DFT results

Calculations on BaTeO3 [R3m] with optB86b-vdW yield an average volume per atom of 17.0 Å^3/atom. As measured, BaTeO3 (P21/m) has a volume of 18.76 Å³/atom (diffraction).